DFT results

Hg$_3$TeI (C2/m) was studied in rev-vdW-DF2, where its ρ$_{calc}$ equals 8.37 g/cm3.
CsFeO$_2$ (Pca2$_1$) was studied in DFT-HSE06, where its magnetic moment equals 0.00 μB per atom.
Within DFT-r2SCAN, CsCl-type MgPd (Pm-3m) is found to have a ρ$_{calc}$ of 6.91 g/cm3, a cohesive energy per atom of 3.62 eV/atom and a density of states at the Fermi energy of 0.399 per eV per atom.
Within DFT-r2SCAN, HfMnSb$_2$ (P-3m1) is found to have a max. atomic moment of 4.07 μB, a volume magnetization μ$_{0M}$ of 0.53 T, an abs((N_↑ − N_↓)/(N_↑ + N_↓)) at E$_F$ of 10 % and a ferromagnetic stabilization energy relative to the lowest competing magnetic order of 18 meV per magnetic atom.
Within r²SCAN+rVV10, Ca2CO4 (Fddd) is found to have a ρ$_{calc}$ of 3.26 g/cm3, a signed distance to the hull of all other phases (positive above) of 187 meV atom⁻¹ and a cohesive energy per atom of 5.89 eV/atom.
KAlSbCl$_7$ (R3) was studied in DFT-PBE, where its average volume per atom equals 37.3 Å³/atom.
Sr$_2$Lu$_2$S$_5$ (Amm2) was studied in r²SCAN+rVV10, where its ΔH$_f$ equals -2.38 eV/atom.
Experimentally, TlAgSe (Pnma) has a formation enthalpy of -74.3 kJ/mol, or -0.2567 eV/atom (298 K, EMF). Within DFT-r2SCAN, TlAgSe (Pnma) is found to have a ΔH$_f$ of -0.31 eV/atom.
Within DFT-r2SCAN, LaWO$_4$Br (P-1) is found to have a ΔH$_f$ of -2.77 eV/atom.
NaYbAu2 (Cmcm) was studied in DFT-PBE, where its magnetic moment equals 0.00 μB per atom.
Na$_3$Co$_4$O$_8$ (R-3m) was studied in DFT-r2SCAN, where its max. atomic moment equals 0.44 μB, its volume magnetization μ$_{0M}$ equals 0.00 T and its ferromagnetic stabilization energy relative to the lowest competing magnetic order equals -5 meV per magnetic atom.
ordered Cs$_{0.75}$Li$_{0.25}$Pb (P-4m2) (spin polarisation off) was studied in DFT-PBE, where its average volume per atom equals 48.5 Å³/atom.
Rb$_2$MnAuF$_8$ (C2/m) was studied in r²SCAN+U+rVV10, where its ρ$_{calc}$ equals 4.86 g/cm3 and its signed distance to the hull of all other phases (positive above) equals 40 meV atom⁻¹.
Within r²SCAN+U, CaFeCrO$_4$ (Pnma) is found to have a magnetic moment of 0.29 μB per atom.
Within r²SCAN+rVV10, PbMgBr4 (C2/m) is found to have a ρ$_{calc}$ of 4.91 g/cm3, a signed distance to the hull of all other phases (positive above) of 49 meV atom⁻¹ and a cohesive energy per atom of 3.14 eV/atom.
Measurements on K2Pb2O3 (I213) find a density of 5.98 g/cm³ (cubic). Within DFT-PBE, K2Pb2O3 (I213) is found to have a ρ$_{calc}$ of 5.59 g/cm3, a signed distance to the hull of all other phases (positive above) of -44 meV atom⁻¹ and a cohesive energy per atom of 3.68 eV/atom.